Relaxed structures from a DFT study of Bi on S's site in PbS (Fm-3m)

They can include metastable forms and reference structures, such as a clean host or a free molecule. Learned potentials proposed many of the starting structures, and made any amorphous part.

A periodic cell (BiPb64S63, charge -1), relaxed in r2SCAN+rVV10:
128
Lattice="-11.8838 0 11.8838 0 11.8838 11.8838 -11.8838 11.8838 0" pbc="T T T"
Pb -2.977 2.972 0.008
Pb -5.939 5.941 0.004
Pb -8.907 8.902 0.009
Pb -2.98 0.005 2.976
S -3.086 2.973 2.975
Pb -0.091 2.971 2.976
S -5.934 5.944 2.971
Pb -2.98 5.94 2.976
S -8.908 8.792 2.974
Pb -11.875 8.903 2.977
Pb -5.944 8.902 2.972
Pb -8.911 11.783 2.974
S -11.905 11.863 2.977
Pb -5.943 0.004 5.941
S -5.939 2.972 5.944
Pb -2.986 2.973 5.943
Pb -11.88 5.942 5.944
S -8.912 5.945 5.95
Pb -5.943 5.941 5.94
S -2.97 5.946 5.948
Pb -14.854 8.914 5.947
Pb -8.911 8.903 5.939
S -5.938 8.915 5.946
Pb -2.97 8.915 5.947
S -14.853 11.884 5.948
Pb -11.873 11.892 5.938
S -11.884 8.915 5.951
S -8.912 11.863 5.971
S -11.905 14.856 5.971
Pb -8.915 14.855 6.038
S -8.909 2.972 8.798
Pb -8.908 0.004 8.904
Pb -11.876 2.973 8.907
Pb -5.94 2.972 8.898
Pb -14.851 5.944 8.916
S -11.881 5.945 8.92
Pb -8.908 5.94 8.904
S -5.936 5.946 8.914
Pb -17.82 8.913 8.914
S -14.85 8.915 8.917
Pb -11.882 8.914 8.919
S -8.909 8.914 8.917
Pb -5.937 8.915 8.914
S -2.966 8.914 8.917
S -17.819 11.883 8.914
Pb -14.851 11.885 8.917
S -11.881 11.883 8.919
Pb -8.91 11.888 8.928
S -5.936 11.884 8.913
Pb -2.968 11.884 8.916
S -14.851 14.857 8.917
Pb -11.879 14.856 8.933
Pb -5.942 14.856 8.925
Pb -14.851 17.828 8.916
S -11.882 17.83 8.919
Pb -8.91 17.824 8.928
Pb -11.882 20.799 8.918
S -8.908 14.857 9.036
Pb -8.908 2.972 11.793
S -11.902 2.972 11.866
S -14.847 5.944 11.886
Pb -11.868 5.932 11.9
S -8.906 5.964 11.862
S -17.817 8.914 11.883
Pb -14.849 8.913 11.886
S -11.88 8.914 11.888
Pb -8.907 8.925 11.893
S -5.933 8.914 11.883
Pb -23.752 11.896 11.9
S -20.79 11.863 11.863
Pb -17.83 11.891 11.894
S -14.848 11.883 11.886
Pb -11.876 11.888 11.892
S -8.906 11.883 11.884
Pb -5.939 11.887 11.888
S -2.963 11.884 11.886
S -17.798 14.856 11.863
Pb -14.834 14.856 11.889
S -11.878 14.856 11.89
Pb -8.907 14.855 11.91
S -5.934 14.856 11.884
Pb -17.831 17.819 11.894
S -14.849 17.829 11.886
Pb -11.876 17.823 11.892
S -8.906 17.828 11.884
Pb -14.85 20.798 11.886
S -11.88 20.799 11.888
S -11.905 5.965 14.861
Pb -8.91 6.045 14.856
S -14.851 8.914 14.859
Pb -11.874 8.925 14.86
Pb -5.944 8.926 14.856
S -8.909 9.035 14.859
S -17.797 11.863 14.855
Pb -14.84 11.888 14.857
S -11.883 11.884 14.862
Pb -8.909 11.905 14.858
S -5.933 11.883 14.856
Bi -20.792 14.856 14.856
Pb -17.729 14.856 14.853
S -14.732 14.856 14.859
Pb -11.858 14.857 14.86
S -8.908 14.856 14.859
Pb -5.96 14.855 14.856
S -17.796 17.849 14.855
Pb -14.839 17.824 14.857
S -11.884 17.829 14.861
Pb -8.91 17.808 14.858
S -14.851 20.798 14.859
S -11.884 8.915 17.834
Pb -8.911 8.927 17.823
Pb -17.836 11.896 17.815
S -14.855 11.885 17.832
Pb -11.879 11.888 17.828
S -8.912 11.885 17.834
Pb -14.842 14.857 17.826
S -11.883 14.857 17.834
Pb -8.911 14.857 17.808
Pb -23.757 17.82 17.821
Pb -17.835 17.817 17.816
S -14.855 17.829 17.831
S -17.822 20.798 17.829
S -17.8 14.856 17.851
S -20.796 17.85 17.854
S -11.881 11.884 20.805
S -14.85 14.856 20.801
S -17.82 17.828 20.796
S -20.793 20.798 20.801

A periodic cell (BiPb64S63, charge +3), relaxed in r2SCAN+rVV10:
128
Lattice="-11.8838 0 11.8838 0 11.8838 11.8838 -11.8838 11.8838 0" pbc="T T T"
Pb -5.949 5.956 0.007
S -8.87 9.212 2.929
S -2.815 2.946 2.974
Pb -5.956 3.005 2.971
Pb -0.095 2.959 2.97
Pb -8.919 5.996 2.976
S -6.078 5.957 2.986
Pb -3.048 5.97 2.972
Pb -11.91 8.953 2.975
S -11.884 11.83 2.971
Pb -8.92 3.015 5.946
S -5.959 2.983 5.924
Pb -14.849 8.923 5.946
S -5.983 8.918 5.941
S -8.911 11.833 5.944
Pb -17.795 11.913 5.944
S -14.849 11.885 5.945
S -2.977 5.94 5.978
Pb -11.918 5.957 5.976
Pb -5.969 5.968 5.953
S -11.923 8.95 5.983
Pb -8.917 8.953 5.968
Pb -2.97 8.957 5.989
Pb -11.897 11.878 5.955
Pb -5.945 11.881 5.968
Pb -14.867 14.835 5.962
Pb -8.911 14.843 6.038
S -11.917 14.898 5.979
S -8.89 5.903 6.064
Pb -12.089 17.78 6.148
S -8.912 8.917 8.836
S -8.914 14.831 8.758
Pb -8.914 0.011 8.923
S -8.91 2.966 8.909
S -11.893 5.944 8.875
S -5.966 5.946 8.915
Pb -14.852 5.96 8.91
Pb -8.922 5.973 8.863
Pb -3.003 5.966 8.945
Pb -17.789 8.928 8.931
S -14.849 8.919 8.908
Pb -11.888 8.922 8.906
Pb -5.951 8.944 8.902
S -2.979 8.921 8.922
Pb -0.047 8.957 8.913
S -17.826 11.894 8.914
Pb -14.854 11.88 8.912
S -11.886 11.886 8.908
Pb -8.912 11.867 8.9
S -5.941 11.895 8.916
Pb -2.978 11.889 8.921
Pb -17.787 14.847 8.898
Pb -11.904 14.835 8.926
S -14.849 14.861 8.909
S -11.918 17.824 8.919
Pb -8.914 17.854 8.991
Pb -8.894 2.848 11.677
Pb -5.849 5.976 11.791
Pb -14.873 8.928 11.847
Pb -14.84 14.847 11.845
S -11.884 2.971 11.88
S -14.873 5.95 11.893
Pb -11.957 5.942 11.886
Pb -20.806 8.95 11.906
S -17.83 8.913 11.89
S -11.895 8.936 11.931
S -5.931 8.924 11.874
Pb -2.96 8.944 11.893
Pb -8.896 8.98 11.883
S -20.796 11.872 11.87
Pb -17.8 11.874 11.858
S -14.855 11.894 11.885
Pb -11.886 11.914 11.854
S -8.915 11.916 11.877
Pb -5.939 11.902 11.882
S -2.974 11.895 11.884
Pb -0.025 11.882 11.888
S -17.805 14.854 11.865
S -11.865 14.868 11.903
Pb -8.913 14.888 11.897
S -5.951 14.866 11.895
S -14.856 17.83 11.909
Pb -11.895 17.852 11.91
S -11.882 20.803 11.928
S -8.927 17.844 12.021
S -8.891 5.885 12.052
Bi -20.325 16.75 14.382
S -12.148 5.791 14.722
S -8.722 9.222 14.665
S -14.851 8.93 14.848
Pb -5.94 8.979 14.838
Pb -12.094 9.135 14.777
S -11.895 11.891 14.845
Pb -8.901 11.974 14.842
Pb -17.621 14.732 14.836
S -8.869 15.036 14.811
S -17.994 17.765 14.833
S -12.007 17.786 14.833
Pb -17.848 8.95 14.864
Pb -20.808 11.918 14.867
S -17.809 11.87 14.855
Pb -14.864 11.894 14.857
S -5.933 11.913 14.857
S -14.852 14.849 14.854
Pb -11.889 14.898 14.861
Pb -14.806 17.858 14.864
S -14.776 20.799 14.855
Pb -14.841 23.751 14.855
Pb -9.896 7.018 15.838
S -14.857 11.898 17.827
S -8.902 11.891 17.838
S -17.82 14.854 17.827
S -11.879 14.892 17.823
S -14.816 17.827 17.836
S -17.872 20.819 17.839
S -11.958 8.982 17.902
Pb -11.923 11.893 17.865
Pb -14.844 14.872 17.866
Pb -17.828 17.826 17.899
Pb -20.72 21.018 18.036
S -20.664 17.677 18.09
S -11.884 11.898 20.8
Pb -17.808 14.856 20.795
S -14.855 14.862 20.799
Pb -11.922 14.872 20.786
S -17.834 17.833 20.815
S -20.788 20.816 20.794
Pb -14.851 14.857 23.752

A periodic cell (BiPb27S26, charge +3), relaxed in HSE06 with forces of up to 0.11 eV/Å left:
54
Lattice="8.9129 0 -8.9129 0 8.9129 -8.9129 8.9129 8.9129 0" pbc="T T T"
Bi 12.353 13.597 -15.318
Pb 8.838 11.799 -14.855
S 14.65 14.633 -14.868
Pb 14.888 17.787 -14.878
Pb 8.958 5.986 -14.789
S 8.987 8.841 -14.813
Pb 11.812 8.942 -14.759
S 9.004 5.91 -11.946
Pb 11.841 5.992 -11.909
Pb 8.928 8.847 -11.878
S 11.866 8.842 -11.946
S 5.927 8.866 -11.866
Pb 6.046 11.805 -11.857
S 14.915 11.826 -11.887
S 8.947 11.859 -11.889
Pb 5.958 5.866 -11.814
Pb 11.905 11.804 -11.779
Pb 17.789 11.808 -11.832
Pb 3.093 8.974 -11.685
S 12.028 14.648 -11.653
Pb 8.762 14.777 -11.713
S 11.913 11.753 -9.088
S 2.994 8.806 -8.962
Pb 8.912 11.804 -8.989
Pb 6.027 14.808 -8.975
S 8.938 2.911 -8.948
Pb 2.998 5.898 -8.894
S 5.957 5.874 -8.902
Pb 8.868 5.868 -8.9
Pb 5.996 8.84 -8.943
S 8.92 8.863 -8.876
Pb 11.929 8.883 -8.928
S 14.889 8.855 -8.92
S 5.961 11.825 -8.911
Pb 14.909 11.798 -8.947
S 8.918 14.777 -8.941
S 11.921 5.744 -8.692
S 12.123 9.257 -6.176
S 8.703 5.742 -6.058
Pb 8.727 8.97 -6.044
Pb 6.189 11.725 -5.957
S 8.991 11.791 -5.983
S 6.136 2.827 -5.949
Pb 2.967 2.983 -5.913
Pb 5.942 5.899 -5.947
S 6.001 8.79 -5.939
S 2.841 6.232 -5.797
Pb 11.009 6.957 -5.036
S 3.038 2.878 -3.029
S 5.992 5.867 -2.946
Pb 6.013 8.876 -2.932
S 8.882 8.9 -2.916
Pb 3.015 2.812 -0.216
Pb 8.895 8.876 -0.052

A periodic cell (BiPb27S26, charge +2, net moment 1 μB), relaxed in HSE06 with forces of up to 0.15 eV/Å left:
54
Lattice="8.9129 0 -8.9129 0 8.9129 -8.9129 8.9129 8.9129 0" pbc="T T T"
Pb 14.78 14.774 -17.809
Pb 8.955 6.026 -14.855
S 8.908 8.908 -14.872
Bi 12.224 12.352 -14.883
S 14.188 14.158 -14.859
Pb 5.989 8.881 -14.841
S 8.924 5.952 -11.889
S 5.96 8.894 -11.884
Pb 8.915 8.886 -11.868
S 11.908 9.006 -11.887
S 14.923 11.829 -11.862
S 8.98 11.894 -11.898
Pb 14.811 14.79 -11.871
S 11.869 14.946 -11.871
Pb 8.922 2.978 -11.84
Pb 11.87 6.024 -11.812
Pb 2.988 8.943 -11.843
Pb 6.01 11.839 -11.814
Pb 8.881 14.869 -11.807
Pb 11.866 11.901 -11.701
S 5.928 5.89 -8.989
Pb 8.886 5.938 -8.959
Pb 5.97 8.848 -8.969
Pb 14.906 11.83 -8.958
Pb 8.908 11.884 -8.965
Pb 11.846 14.922 -8.958
S 8.951 2.959 -8.943
S 11.867 6.018 -8.936
S 8.899 8.903 -8.912
Pb 11.902 8.936 -8.945
S 14.839 8.881 -8.908
S 2.957 8.989 -8.941
S 5.967 11.823 -8.931
S 11.921 11.968 -8.918
S 8.909 14.844 -8.925
S 11.914 9.263 -5.961
S 9.153 11.886 -5.983
S 6.138 2.701 -5.943
Pb 8.828 2.943 -5.938
Pb 3.004 3.077 -5.93
Pb 5.934 5.892 -5.938
S 8.692 5.887 -5.944
S 2.758 6.18 -5.942
Pb 11.543 6.388 -5.892
S 5.909 8.649 -5.939
Pb 3.025 8.926 -5.941
Pb 8.953 8.937 -5.946
Pb 6.317 11.526 -5.889
S 3.042 3.06 -2.994
S 8.935 8.932 -3.006
S 5.934 5.893 -2.905
Pb 5.967 8.845 -2.893
Pb 2.985 2.949 -0.208
Pb 8.904 8.901 -0.01

A periodic cell (BiPb27S26, charge +1), relaxed in HSE06:
54
Lattice="8.9129 0 -8.9129 0 8.9129 -8.9129 8.9129 8.9129 0" pbc="T T T"
Pb 8.909 5.983 -14.864
S 8.897 8.933 -14.864
Bi 11.891 11.88 -14.854
Pb 14.859 17.78 -14.85
S 14.88 14.838 -14.845
Pb 8.879 2.971 -11.85
Pb 5.953 5.94 -11.876
S 8.927 5.945 -11.893
Pb 11.902 5.981 -11.885
S 5.958 8.923 -11.873
Pb 8.915 8.884 -11.898
S 11.898 8.943 -11.866
Pb 14.862 8.918 -11.876
S 8.974 11.889 -11.936
S 11.896 14.844 -11.865
Pb 11.893 17.785 -11.887
Pb 5.976 11.886 -11.847
S 14.909 11.884 -11.836
Pb 11.844 11.876 -11.736
Pb 5.978 2.972 -8.951
S 8.87 2.971 -8.956
Pb 8.877 11.884 -8.953
S 5.934 5.94 -8.902
Pb 8.9 5.937 -8.929
S 11.878 5.914 -8.925
Pb 2.963 5.98 -8.921
Pb 14.856 5.97 -8.905
S 2.966 8.925 -8.927
Pb 5.933 8.883 -8.92
S 8.906 8.92 -8.922
Pb 11.867 8.872 -8.926
S 14.848 8.917 -8.899
S 5.891 11.884 -8.858
S 8.906 14.847 -8.925
S 11.839 11.877 -8.837
S 8.908 5.912 -5.951
Pb 8.907 8.871 -5.962
Pb 6.096 11.878 -5.987
S 8.987 11.878 -5.989
S 5.875 2.974 -5.896
Pb 8.762 2.978 -5.899
S 2.98 5.8 -5.94
Pb 5.947 5.981 -5.929
Pb 11.882 6.09 -5.946
Pb 2.971 8.763 -5.95
S 5.96 8.946 -5.932
S 11.886 9.058 -5.947
Pb 11.883 11.884 -5.943
S 3.023 2.978 -3.043
S 5.957 5.936 -2.959
Pb 8.924 5.969 -2.972
S 8.929 8.918 -2.981
Pb 3.009 2.979 -0.154
Pb 8.9 8.915 -0.016

A periodic cell (BiPb27S26, net moment 1 μB), relaxed in HSE06:
54
Lattice="8.9129 0 -8.9129 0 8.9129 -8.9129 8.9129 8.9129 0" pbc="T T T"
Pb 8.916 5.965 -14.866
S 8.898 8.924 -14.851
Bi 11.895 11.893 -14.852
S 14.896 14.863 -14.852
S 8.922 5.955 -11.876
S 5.956 8.919 -11.879
Pb 8.912 8.903 -11.898
S 11.896 8.926 -11.852
Pb 14.851 8.925 -11.891
S 8.939 11.898 -11.891
Pb 17.802 11.889 -11.867
S 11.895 14.869 -11.854
Pb 14.851 14.855 -11.895
Pb 11.84 11.885 -11.762
S 14.905 11.89 -11.849
S 8.89 2.978 -8.938
S 5.955 5.949 -8.911
Pb 8.908 5.944 -8.924
S 11.895 5.945 -8.935
Pb 2.964 5.964 -8.915
Pb 14.848 5.962 -8.915
S 2.982 8.916 -8.933
Pb 5.932 8.903 -8.921
S 8.921 8.921 -8.91
Pb 11.875 8.903 -8.916
S 14.868 8.918 -8.909
Pb 17.822 8.923 -8.924
S 5.941 11.89 -8.899
Pb 8.901 11.89 -8.931
Pb 14.875 11.889 -8.944
S 8.921 14.861 -8.912
S 11.867 11.888 -8.85
Pb 11.875 6.073 -5.955
Pb 2.968 8.797 -5.952
Pb 8.917 8.902 -5.957
Pb 6.074 11.884 -5.991
S 8.982 11.89 -5.962
Pb 2.971 2.978 -5.949
S 5.896 2.98 -5.911
Pb 8.789 2.981 -5.915
S 2.987 5.845 -5.937
S 8.903 5.948 -5.938
Pb 5.933 5.963 -5.944
S 5.979 8.924 -5.939
Pb 14.846 8.901 -5.947
S 11.895 9.029 -5.938
S 3.014 2.985 -3.027
Pb 5.948 2.978 -2.969
S 5.956 5.949 -2.965
Pb 2.975 5.963 -2.987
Pb 8.917 5.963 -2.983
S 8.924 8.924 -2.966
Pb 11.885 8.903 -2.987
Pb 3 2.981 -0.132

A periodic cell (BiPb27S26, charge -1), relaxed in HSE06:
54
Lattice="8.9129 0 -8.9129 0 8.9129 -8.9129 8.9129 8.9129 0" pbc="T T T"
Pb 8.924 8.924 -17.818
S 14.894 14.868 -14.868
S 8.89 8.903 -14.837
Bi 11.892 11.885 -14.85
S 8.896 5.957 -11.86
S 5.941 8.901 -11.891
Pb 8.913 8.917 -11.891
Pb 14.84 8.924 -11.9
S 14.869 11.882 -11.877
Pb 17.816 11.883 -11.881
Pb 14.838 14.84 -11.903
S 11.874 14.872 -11.851
S 11.876 8.9 -11.846
S 8.882 11.891 -11.843
Pb 11.854 11.88 -11.799
S 8.914 2.973 -8.916
Pb 2.974 5.936 -8.907
Pb 8.92 5.933 -8.908
S 5.967 5.95 -8.933
S 11.902 5.956 -8.945
S 2.99 8.899 -8.939
Pb 5.939 8.916 -8.916
S 8.927 8.906 -8.901
Pb 11.889 8.92 -8.906
S 14.881 8.906 -8.931
S 5.985 11.884 -8.949
Pb 8.926 11.886 -8.902
S 11.903 11.884 -8.855
Pb 14.861 11.882 -8.925
S 8.928 14.865 -8.901
Pb 5.927 5.93 -5.951
Pb 11.877 6.029 -5.951
S 5.983 8.897 -5.954
Pb 6.03 11.88 -5.971
S 5.892 2.971 -5.947
Pb 8.831 2.972 -5.932
Pb 0.009 5.935 -5.944
S 2.979 5.867 -5.941
S 8.888 5.96 -5.925
Pb 2.972 8.825 -5.946
Pb 8.925 8.92 -5.941
Pb 14.843 8.918 -5.949
S 11.891 8.988 -5.937
S 8.977 11.889 -5.925
Pb 11.885 11.883 -5.945
S 2.973 2.975 -3.026
Pb 5.921 2.969 -2.994
Pb 2.965 5.932 -2.989
Pb 8.913 5.935 -2.979
S 5.937 5.951 -2.98
Pb 11.88 8.918 -2.987
S 8.899 8.913 -2.947
Pb 2.984 2.971 -0.086
Pb 5.938 5.935 -0.004

A periodic cell (BiPb27S26, charge +3), relaxed in DD-RSH-CAM:
54
Lattice="8.9129 0 -8.9129 0 8.9129 -8.9129 8.9129 8.9129 0" pbc="T T T"
Bi 12.351 13.578 -15.303
Pb 8.845 11.798 -14.865
S 14.642 14.636 -14.866
Pb 14.889 17.788 -14.875
Pb 8.959 5.989 -14.793
S 8.984 8.85 -14.824
Pb 11.815 8.951 -14.767
S 8.998 5.901 -11.947
Pb 11.841 5.989 -11.906
Pb 8.934 8.841 -11.887
S 11.879 8.85 -11.946
S 5.931 8.866 -11.866
Pb 6.044 11.802 -11.853
S 14.923 11.827 -11.886
S 8.947 11.852 -11.892
Pb 5.952 5.867 -11.812
Pb 11.91 11.809 -11.803
Pb 3.092 8.979 -11.684
Pb 8.77 14.774 -11.719
S 12.023 14.664 -11.646
S 11.914 11.759 -9.091
S 8.936 2.912 -8.952
S 2.997 8.812 -8.959
Pb 8.907 11.805 -8.988
Pb 6.028 14.804 -8.978
Pb 2.992 5.9 -8.892
S 5.952 5.871 -8.896
Pb 8.869 5.863 -8.897
Pb 5.993 8.84 -8.945
S 8.918 8.864 -8.877
Pb 11.926 8.879 -8.923
S 14.884 8.856 -8.916
S 5.957 11.824 -8.907
Pb 14.915 11.793 -8.943
S 8.914 14.776 -8.938
S 11.926 5.737 -8.68
S 12.128 9.27 -6.175
S 8.691 5.752 -6.047
Pb 8.731 8.963 -6.04
Pb 6.169 11.724 -5.957
S 8.985 11.801 -5.986
S 6.144 2.826 -5.945
Pb 2.968 2.986 -5.91
Pb 5.94 5.892 -5.946
S 5.999 8.789 -5.939
S 2.833 6.238 -5.79
Pb 11.022 6.951 -5.052
S 3.048 2.891 -3.031
S 5.992 5.864 -2.947
Pb 6.011 8.869 -2.929
S 8.886 8.891 -2.922
Pb 8.891 11.81 -2.922
Pb 3.01 2.805 -0.218
Pb 8.893 8.873 -0.048

A periodic cell (BiPb27S26, charge +2, net moment 1 μB), relaxed in DD-RSH-CAM:
54
Lattice="8.9129 0 -8.9129 0 8.9129 -8.9129 8.9129 8.9129 0" pbc="T T T"
Pb 14.78 14.772 -17.807
Pb 8.966 6.023 -14.856
S 8.903 8.913 -14.872
Bi 12.235 12.346 -14.884
S 14.184 14.155 -14.852
Pb 5.981 8.881 -14.842
Pb 8.924 2.979 -11.85
S 8.926 5.949 -11.888
Pb 2.989 8.943 -11.851
S 5.964 8.894 -11.889
Pb 8.922 8.888 -11.872
S 11.911 9.009 -11.885
S 14.925 11.831 -11.867
S 8.981 11.896 -11.895
Pb 14.814 14.789 -11.873
S 11.873 14.937 -11.871
Pb 11.873 6.037 -11.821
Pb 6.016 11.838 -11.811
Pb 8.884 14.869 -11.813
Pb 11.88 11.906 -11.714
S 5.921 5.884 -8.972
Pb 8.884 5.938 -8.954
Pb 5.962 8.849 -8.969
Pb 14.907 11.826 -8.961
Pb 8.905 11.883 -8.964
S 8.946 2.961 -8.948
Pb 2.932 6.019 -8.948
S 11.867 6.007 -8.935
S 8.896 8.905 -8.906
Pb 11.898 8.938 -8.941
S 14.839 8.876 -8.9
S 2.957 8.987 -8.941
S 5.961 11.826 -8.917
S 11.919 11.972 -8.909
S 8.905 14.84 -8.925
S 11.924 9.275 -5.961
S 9.152 11.885 -5.992
S 6.141 2.713 -5.944
Pb 8.837 2.939 -5.939
Pb 3.003 3.083 -5.929
Pb 5.93 5.897 -5.938
S 8.68 5.88 -5.941
S 2.757 6.166 -5.937
Pb 11.53 6.408 -5.897
S 5.905 8.656 -5.938
Pb 3.015 8.915 -5.941
Pb 8.956 8.923 -5.949
Pb 6.324 11.52 -5.887
S 3.045 3.065 -2.998
S 8.934 8.933 -3.012
S 5.935 5.888 -2.921
Pb 5.962 8.845 -2.894
Pb 2.985 2.948 -0.197
Pb 8.906 8.903 -0.013

A periodic cell (BiPb27S26, charge +1), relaxed in DD-RSH-CAM:
54
Lattice="8.9129 0 -8.9129 0 8.9129 -8.9129 8.9129 8.9129 0" pbc="T T T"
Pb 8.913 5.982 -14.864
S 8.895 8.935 -14.864
Bi 11.891 11.88 -14.854
S 14.881 14.836 -14.845
Pb 14.855 17.782 -14.85
Pb 8.886 2.972 -11.857
Pb 5.952 5.942 -11.877
S 8.926 5.942 -11.891
Pb 11.902 5.981 -11.888
S 5.959 8.925 -11.872
Pb 8.916 8.884 -11.899
S 11.897 8.946 -11.864
Pb 14.861 8.916 -11.878
Pb 5.974 11.886 -11.851
S 8.972 11.889 -11.934
S 11.896 14.841 -11.863
Pb 11.893 17.786 -11.891
S 14.912 11.884 -11.833
Pb 11.85 11.877 -11.733
S 8.866 2.971 -8.959
Pb 5.971 2.972 -8.944
S 5.935 5.937 -8.903
Pb 8.901 5.939 -8.927
S 11.878 5.911 -8.927
Pb 2.963 5.979 -8.917
Pb 14.855 5.97 -8.904
S 2.966 8.928 -8.929
Pb 5.932 8.883 -8.919
S 8.905 8.922 -8.923
Pb 11.867 8.873 -8.923
S 14.849 8.92 -8.901
S 5.893 11.884 -8.861
Pb 8.88 11.883 -8.949
S 8.905 14.844 -8.925
S 11.837 11.877 -8.829
S 8.905 5.91 -5.951
Pb 8.91 8.872 -5.962
Pb 6.099 11.879 -5.982
S 8.996 11.878 -5.991
Pb 2.97 2.971 -5.943
S 5.865 2.975 -5.893
Pb 8.759 2.977 -5.903
S 2.981 5.791 -5.939
Pb 5.944 5.981 -5.928
Pb 11.882 6.101 -5.946
Pb 2.971 8.751 -5.95
S 5.962 8.948 -5.932
S 11.886 9.066 -5.948
S 3.025 2.978 -3.052
S 5.958 5.934 -2.958
Pb 8.925 5.97 -2.973
S 8.928 8.921 -2.979
Pb 3.004 2.978 -0.157
Pb 8.901 8.912 -0.015

A periodic cell (BiPb27S26, net moment 1 μB), relaxed in DD-RSH-CAM:
54
Lattice="8.9129 0 -8.9129 0 8.9129 -8.9129 8.9129 8.9129 0" pbc="T T T"
Pb 8.922 5.97 -14.866
S 8.894 8.923 -14.851
Bi 11.897 11.893 -14.853
S 14.899 14.86 -14.852
Pb 8.893 2.978 -11.873
S 8.918 5.958 -11.876
Pb 11.89 5.967 -11.9
S 5.96 8.92 -11.875
Pb 8.914 8.904 -11.897
Pb 5.95 11.891 -11.882
S 8.931 11.896 -11.883
S 14.897 11.888 -11.853
S 11.894 14.868 -11.852
Pb 14.85 14.857 -11.895
S 11.895 8.927 -11.849
Pb 11.851 11.886 -11.758
S 8.891 2.977 -8.94
S 5.958 5.947 -8.916
Pb 8.908 5.946 -8.921
S 11.893 5.943 -8.94
Pb 2.966 5.967 -8.912
Pb 14.848 5.957 -8.913
S 2.978 8.919 -8.938
Pb 5.932 8.903 -8.917
S 8.917 8.92 -8.914
Pb 11.876 8.9 -8.914
S 14.87 8.918 -8.919
Pb 17.823 8.919 -8.919
S 5.946 11.888 -8.907
Pb 8.902 11.89 -8.932
Pb 14.871 11.889 -8.939
S 8.918 14.859 -8.911
S 11.873 11.886 -8.844
Pb 2.973 2.977 -5.951
Pb 11.873 6.076 -5.955
Pb 2.971 8.795 -5.952
Pb 8.922 8.9 -5.953
Pb 6.077 11.883 -5.977
S 8.989 11.895 -5.958
S 5.887 2.981 -5.918
Pb 8.786 2.979 -5.927
S 2.987 5.85 -5.938
S 8.895 5.947 -5.936
Pb 5.93 5.966 -5.944
S 5.984 8.923 -5.94
Pb 14.844 8.9 -5.948
S 11.893 9.023 -5.937
S 3.012 2.986 -3.035
S 5.958 5.948 -2.965
Pb 8.919 5.963 -2.98
Pb 5.939 8.922 -2.981
S 8.919 8.93 -2.959
Pb 11.886 8.902 -2.988
Pb 2.989 2.982 -0.136

A periodic cell (BiPb27S26, charge -1), relaxed in DD-RSH-CAM:
54
Lattice="8.9129 0 -8.9129 0 8.9129 -8.9129 8.9129 8.9129 0" pbc="T T T"
Pb 8.928 8.922 -17.817
Bi 11.894 11.883 -14.854
S 14.894 14.87 -14.87
S 8.887 8.901 -14.839
S 8.895 5.959 -11.861
S 5.94 8.902 -11.89
Pb 8.911 8.917 -11.887
Pb 14.841 8.921 -11.901
S 14.868 11.881 -11.877
Pb 17.815 11.884 -11.88
Pb 14.838 14.841 -11.904
S 11.871 14.874 -11.852
S 11.876 8.9 -11.844
S 8.882 11.894 -11.842
Pb 11.856 11.881 -11.794
S 5.987 11.885 -8.952
S 8.911 2.972 -8.914
Pb 2.974 5.935 -8.905
Pb 8.925 5.937 -8.907
S 5.968 5.951 -8.933
S 11.903 5.958 -8.949
S 2.989 8.897 -8.942
Pb 5.942 8.917 -8.916
S 8.925 8.905 -8.9
Pb 11.888 8.919 -8.902
S 14.88 8.906 -8.932
Pb 8.93 11.885 -8.899
Pb 14.86 11.883 -8.924
S 8.923 14.864 -8.902
S 11.904 11.883 -8.849
S 5.886 2.97 -5.95
Pb 11.878 6.034 -5.952
S 5.983 8.895 -5.955
Pb 6.035 11.879 -5.969
Pb 8.827 2.971 -5.929
Pb 0.012 5.935 -5.942
S 2.979 5.86 -5.941
Pb 5.925 5.93 -5.95
S 8.886 5.961 -5.925
Pb 2.972 8.818 -5.946
Pb 8.928 8.922 -5.94
Pb 14.842 8.918 -5.948
S 11.893 8.994 -5.936
S 8.982 11.889 -5.926
Pb 11.885 11.882 -5.945
S 2.97 2.975 -3.03
Pb 5.92 2.97 -2.996
Pb 2.965 5.931 -2.991
Pb 8.911 5.938 -2.976
S 5.937 5.95 -2.978
Pb 11.879 8.919 -2.989
S 8.899 8.914 -2.948
Pb 2.986 2.971 -0.09
Pb 5.939 5.935 -0.005
